crystal & space group & case & measured & functional & remark & result \\
\hline
WMoS2Se2 & #187 & substitutional Cr on the Mo site, sublattice concentration 1/4 & WMoS2Se2 (alloy, P63/mmc): optical gap 1.74 eV (nanostructure, UV-Vis absorbance) & HSEsol & doubtful: the step to a band edge, which was taken from another method's bands, may not hold here & computed widest DOS gap near the Fermi level E_F 0.671 eV; computed energy gap between occupied and unoccupied states 0.671 eV \\
Ge3Si13 & #6 & - & - & HSE06 & - & computed widest DOS gap near the Fermi level E_F 1.190 eV; computed energy gap between occupied and unoccupied states 1.190 eV \\
KLuS2 & R-3m & - & optical gap 4.03 eV (at room temperature, by photoluminescence excitation, on Eu-doped single-crystalline platelets) & TPSS & - & computed widest DOS gap near the Fermi level E_F 2.209 eV; computed energy gap between occupied and unoccupied states 2.209 eV \\
LaAs3O9 & #20 & - & - & r2SCAN & - & computed widest DOS gap near the Fermi level E_F 3.475 eV; computed energy gap between occupied and unoccupied states 3.475 eV \\
Ge2SSe & #31 & - & Ge2SSe (alloy, Pnma): band gap 1.38 eV (polarised absorption and photoreflectance) & rev-vdW-DF2 & - & computed widest DOS gap near the Fermi level E_F 1.022 eV; computed energy gap between occupied and unoccupied states 1.022 eV \\
SnGeS2Se2 & #12 & - & - & r2SCAN0 & - & computed widest DOS gap near the Fermi level E_F 1.692 eV; computed energy gap between occupied and unoccupied states 1.692 eV \\
GeSi2 & #8 & - & - & PBE & - & computed widest DOS gap near the Fermi level E_F 0.418 eV; computed energy gap between occupied and unoccupied states 0.418 eV \\
zinc-blende SiGe & F-43m & neutral Ge-on-Si antisite, 32-atom cell & Si0.5Ge0.5 (alloy, amorphous): optical gap 1.45 eV (film, hydrogenated a-Si,Ge:H, about 50 at.% Ge, glow discharge, Tauc plot) & PBE & - & computed widest DOS gap near the Fermi level E_F 0.571 eV; computed energy gap between occupied and unoccupied states 0.571 eV \\
MgZn2O3 & #156 & substitutional Cu on the Zn site (site 3 of 4), 8.33% Cu-doped & MgZn2O3 (alloy, P63mc): band gap 3.99 eV (film, optical transmission) & r2SCANh & - & computed widest DOS gap near the Fermi level E_F 0.970 eV; computed energy gap between occupied and unoccupied states 0.000 eV \\
ScYO3 & #12 & neutral Y-on-Sc antisite, 30-atom simulation cell & ScYO3 (phase not stated): band gap 5.8 eV (film, co-sputtered on Ge) & PBE & - & computed widest DOS gap near the Fermi level E_F 3.911 eV; computed energy gap between occupied and unoccupied states 3.911 eV \\
Mg4SnSi3N8 & #81 & - & - & HSE06@PBE & - & computed widest DOS gap near the Fermi level E_F 4.178 eV; computed energy gap between occupied and unoccupied states 4.178 eV \\
Y2TaNbO8 & #5 & neutral interstitial H atom, 24-atom simulation cell & - & SCAN & - & computed widest DOS gap near the Fermi level E_F 3.280 eV; computed energy gap between occupied and unoccupied states 0.665 eV \\
MgZnO2 & #8 & - & Mg0.5Zn0.5O (alloy): band gap 4.5 eV (film) & LDA & - & computed widest DOS gap near the Fermi level E_F 1.858 eV; computed energy gap between occupied and unoccupied states 1.858 eV \\
MgZnSn2O6 & R3 & neutral Zn vacancy, 40-atom cell & - & PBEsol & - & computed widest DOS gap near the Fermi level E_F 2.161 eV; computed energy gap between occupied and unoccupied states 0.000 eV \\
PZT 50/50 (Pb2ZrTiO6) & #99 & - & - & PBEsol & - & computed widest DOS gap near the Fermi level E_F 1.706 eV; computed energy gap between occupied and unoccupied states 1.706 eV \\
MgZnW2O8 & P2 & neutral W vacancy (site 2 of 2), 24-atom cell & - & LDA & - & computed widest DOS gap near the Fermi level E_F 2.321 eV; computed energy gap between occupied and unoccupied states 0.000 eV \\
cubic indium oxide & - & - & band gap 2.7 eV (bixbyite, indirect, from optical absorption, approximate) & r2SCAN & - & computed widest DOS gap near the Fermi level E_F 1.623 eV; computed energy gap between occupied and unoccupied states 1.623 eV \\
Ga2AlP3 & Imm2 & S substituting for P (next to 1 Al and 3 Ga), 16.7% S & - & mBJ & - & computed widest DOS gap near the Fermi level E_F 2.315 eV; computed energy gap between occupied and unoccupied states 0.000 eV \\
Ga6P5As & #6 & substitutional Ge on the Ga site (site 5 of 6), 16.7% Ge-doped & - & rSCAN & doubtful & computed widest DOS gap near the Fermi level E_F 0.648 eV \\
Zn2SeTe & #160 & neutral Zn-site vacancy (next to 3 Se and 1 Te), 28-atom simulation cell & undoped ZnSe0.5Te0.5 (alloy, F-43m): band gap 2.3 eV & r2SCAN & - & computed widest DOS gap near the Fermi level E_F 1.566 eV; computed energy gap between occupied and unoccupied states 0.000 eV \\
NaBiTeSe & #156 & - & - & HSE06 & - & computed widest DOS gap near the Fermi level E_F 1.081 eV; computed energy gap between occupied and unoccupied states 1.081 eV \\
GeSi7 & #6 & - & - & PBEsol0 & - & computed widest DOS gap near the Fermi level E_F 1.463 eV; computed energy gap between occupied and unoccupied states 1.463 eV \\
Pb2WMoO8 & #5 & substitutional Ga on the Pb site (site 1 of 2), sublattice concentration 1/4 & - & HSE06@PBE & - & computed widest DOS gap near the Fermi level E_F 1.521 eV; computed energy gap between occupied and unoccupied states 1.502 eV; net spin magnetic moment per cell 1 μ_B; highest spin magnetic moment among all atomic sites 0.333 μ_B \\
m-hafnium oxide & - & substitutional Y on the Hf site, 25% Y-doped & undoped HfO2 (monoclinic, P21/c): band gap 5.8 eV & HSE06 & - & computed widest DOS gap near the Fermi level E_F 4.447 eV; computed energy gap between occupied and unoccupied states 0.151 eV \\
InGaAl2O6 & R3 & - & - & HSE06@PBE & - & computed widest DOS gap near the Fermi level E_F 4.614 eV; computed energy gap between occupied and unoccupied states 4.614 eV \\
niobium oxide arsenate (NbAsO5) & #129 & substitutional Ge on the As site, sublattice concentration 1/4 & - & PBEsol & - & computed widest DOS gap near the Fermi level E_F 3.318 eV; computed energy gap between occupied and unoccupied states 0.000 eV \\
GeSiO4 & Cmmm & neutral O vacancy (next to 1 Ge and 2 Si), under -1.5% of biaxial strain in the (001) plane ({001} on the underlying tetragonal axes), 24-atom cell & - & RPBE & - & computed widest DOS gap near the Fermi level E_F 3.177 eV; computed energy gap between occupied and unoccupied states 3.177 eV \\
BaTiSi3O9 & P-6c2 & neutral Ba interstitial, 28-atom cell & - & B3LYP & doubtful & computed widest DOS gap near the Fermi level E_F 2.976 eV; net spin magnetic moment per cell 2 μ_B; highest spin magnetic moment among all atomic sites 0.712 μ_B \\
Li2ClBr & #156 & neutral Cl-site vacancy, 36-atom simulation cell & - & r2SCAN0 & - & computed widest DOS gap near the Fermi level E_F 3.999 eV; computed energy gap between occupied and unoccupied states 2.176 eV; net spin magnetic moment per cell 1 μ_B; highest spin magnetic moment among all atomic sites 0.013 μ_B \\
boron nitride (BN) & #216 & substitutional Zn on the B site, 3.7% Zn-doped & undoped BN (zincblende, F-43m): band gap 6.4 eV (300 K, indirect) & GFN1-xTB (tight binding) & - & computed widest DOS gap near the Fermi level E_F 8.956 eV; computed energy gap between occupied and unoccupied states 0.000 eV \\
InGaPAs & R3m & neutral As-on-In antisite, under -0.75% of biaxial strain in the (0001) plane (on the ordered crystal's own axes), 28-atom cell & - & PBE0@PBE & - & computed widest DOS gap near the Fermi level E_F 1.012 eV; computed energy gap between occupied and unoccupied states 1.012 eV \\
tetragonal LiH2N & - & - & - & HSE06 & - & computed widest DOS gap near the Fermi level E_F 4.913 eV; computed energy gap between occupied and unoccupied states 4.913 eV \\